* Zr-Ru-Ni-Mg compound ZrRuNiMg in No. 216: WC density of states within about 0.2 eV of the Fermi level 0.368 states/eV per atom, mean Fermi velocity 3.414 10⁵ m/s
* Mg3BN3 in P4/mmm, at 10 GPa: r2SCAN meta-GGA (remark: without LO-TO splitting) highest zone-center phonon frequency 1831 cm-1
* LaFeGe in I41md: r²SCAN+SOC (remark: not the ground state) density of states within about 0.2 eV of the Fermi level 0.643 states/eV per atom, largest spin moment on one atom 2.894 μB, largest orbital moment on one atom, in size 0.067 μB
* Si3CSn2 in Imm2, +0.75% biaxial strain in the (100) plane: r2SCAN meta-GGA longest distance from C to its first shell of neighbours 2.315 Å, strain normal to the (100) plane -0.589 %
* cubic InN, uniaxially strained by -1% along [110]: SOGGA11 volume 16 Å³/atom; vs observed: unstrained InN (P63mc): volume = 15.39 Å³/atom (diffraction)
* HfTh2O3I6 in No. 8: SCAN (remark: doubtful: it includes the strain energy of another functional's geometry) energy of mixing from ThOI2 and HfOI2 in the R3m structure 12.38 meV/atom
* ZrTiN2 (zirconium titanium nitride) in No. 166: DFT-LDA volume 10 Å³/atom
* wurtzite MgSe in No. 186, +1% isotropic strain within the (0001) plane: r²SCAN+D3(BJ)-ATM static dielectric constant 7
* MoPt in Amm2: OFR2 density of states within about 0.2 eV of the Fermi level 0.699 states/eV per atom
* KCdPO4 in No. 82: MACE-MPA-0+D3(BJ) (machine-learned potential) volume 18 Å³/atom
* HfN2O6F2 in P-3m1: HSE06+D3 (remark: doubtful: two programs disagree under rVV10) lattice constant c 5.984 Å
* Sc6GaN7 (scandium gallium nitride) in No. 71: TASK computed band gap 1.1 eV
* Nb-Cu compound Nb3Cu2 in No. 139: HSE06 hybrid DFT (remark: without LO-TO splitting) highest zone-center phonon frequency 257 cm-1
* Li3N (lithium nitride) in No. 221, uniaxially strained by +2% along [001]: r2SCAN meta-GGA energy relative to the unstrained cell 1.294 meV/atom, uniaxial stress, positive in tension 2.251 GPa
* Ta5Rh in P4/mmm, -1% biaxial strain in the (001) plane: PET-OMat-S (machine-learned potential) lowest optical phonon at the zone centre (negative if imaginary) 68.30 cm⁻¹
* Sr3MgO (strontium magnesium oxide) in No. 221: HSE06 hybrid DFT density of states within about 0.2 eV of the Fermi level 0.547 states/eV per atom